Simulation summary

## Pb3Se2Te (Immm), -0.8% uniaxial strain along [010]
GFN1-xTB (tight binding) results
atomic volume: 27.1 A^3/atom

## hexagonal ordered PdSe0.5Te0.5 (P-6m2)
PET-MAD-S 1.6 (machine-learned potential) results
atomic volume: 20.3 A^3/atom

## hexagonal Rh5B4 (P63/mmc), ε_[11-20] = -1%, uniaxial
PBEsol results
atomic volume: 10.7 A^3/atom
experiment: unstrained Rh5B4 (P63/mmc): volume 10.72 Å³/atom (diffraction)

## PbCdSSe (R3m), +1% uniaxial strain along [0001]
revTPSS results
atomic volume: 24.5 A^3/atom

## tetragonal Ti2ZrPb3O9 (P4mm)
PBE results
atomic volume: 14.4 A^3/atom

## orthorhombic AlGaYN3 (Imm2), under 4 GPa
PET-MAD-S 1.6 (machine-learned potential) results
atomic volume: 10.7 A^3/atom

## tetragonal SnPbSr6O2 (P4/mmm), ε_[100] = +2%, uniaxial
LDA results
atomic volume: 26.0 A^3/atom

## Si4Ge3C (P-43m)
PBEsol results
atomic volume: 17.9 A^3/atom

## Pd (Fd-3m)
PBE results
atomic volume: 16.2 A^3/atom
experiment: Pd (Fm-3m): volume 14.75 Å³/atom (diffraction)

## orthorhombic ordered MoS0.5Te1.5 (Imm2), +1% (010) biaxial strain
r2SCAN+rVV10 results
atomic volume: 24.4 A^3/atom

## zinc-blende BP
LDA results
atomic volume: 11.4 A^3/atom
experiment: volume 11.68 Å³/atom (diffraction)

## rhombohedral MgSrSeTe (R3m)
PBE results
atomic volume: 28.9 A^3/atom